Calculated properties

With r²SCAN+rVV10 with independent particles and HSE06's gap, at long wavelengths, we obtain for SrCaTi2O6 in Pmc2_1 (gap: HSE06, wavelength: 589, thickness: 500) an independent-particle refractive index in the long-wavelength limit of 2.21 and a zero-frequency birefringence at the independent-particle level of 0.021.
Calculations on KScO2 in R-3m with HSE06 yield a magnetization M of 0.00 μ_B/atom.
With PBEsol, we obtain for NaPd2Si2 in I4/mmm a magnetization M of 0.00 μ_B/atom.
Calculations on Rb4CdSbCl3 in Pmn2_1 with HSE06 yield a formation enthalpy of -1.51 eV per atom.
With r²SCAN, from the Fermi surface, we obtain for TaVAl6 in P4/mmm a mean plasma energy ħω_p of 1.47 eV.
With r2SCAN, we obtain for InS in Pnnm a mean atomic volume of 25.0 Å³ per atom. Experimentally, it has a volume of 23.29 Å³/atom (diffraction).
Calculations on Cs2TlIrBr6 in P63mc with HSE06 yield a calculated VBM–CBM gap of 3.12 eV.
Calculations on ZrV2O6I2 in P-3m1 with r2SCAN yield a crystal density of 2.78 g/cc, an energy above the convex hull of competing phases of 44 meV/atom and a cohesive energy of the solid of 5.55 eV per atom.